Within r²SCAN+rVV10, SnIn2O5 (Pbcn, orthorhombic) is found to have a density of 6.98 g/cc, an energy above the lowest-energy combination of other phases of 127 meV atom⁻¹ and a cohesion energy of 4.67 eV atom⁻¹.
Within DFT (r2SCAN), half-Heusler NiMnSb (F-43m, cubic) is found to have a maximum local magnetic moment of 3.88 Bohr magnetons, a saturation magnetisation μ_0M_s of 0.93 T, a magnitude of the spin polarisation of the Fermi-level density of states of 56 % and a min(E_non-FM) − E_FM of 162 meV per magnetic atom. In the lab, it shows an ordered moment of 3.79 μB (for Mn, 15 K, polarized neutron scattering) and a saturation magnetisation of 0.842 T (C1_b half-Heusler).